PbSiS4 [P-4m2, No. 115] by SevenNet-l3i5+D3(BJ) (machine-learned potential) -> volume per atom 22.8 Å3/atom
Cu2O [Pn-3m, No. 224], biaxially strained by -1.2% in the (111) plane by revPBE+D3 -> volume per atom 13.3 Å3/atom; vs measured: unstrained Cu2O (Pn-3m): volume = 12.96 Å³/atom (diffraction)
NiAl [P-6m2, No. 187] by DFT-PBE -> volume per atom 12.6 Å3/atom; vs measured: NiAl (Pm-3m): volume = 11.96 Å³/atom (diffraction)
KScHf2O6 [Pmm2] by DFT-PBE -> volume per atom 14.0 Å3/atom
SrTiN2 [P4/nmm, No. 129] by AM05 -> volume per atom 14.4 Å3/atom
Li2TaAsO6 [R-3, No. 148] by MACE-MPA-0+D3(BJ) (machine-learned potential) -> volume per atom 9.8 Å3/atom
ordered W0.5Mo0.5GeSi [Cm, No. 8], biaxially strained by +1% in the (001) plane by DFT-PBEsol -> volume per atom 14.4 Å3/atom
Ti2Mo5CrN8 [P3m1], +2% biaxial strain in the (0001) plane by DFT-PBE -> volume per atom 10.1 Å3/atom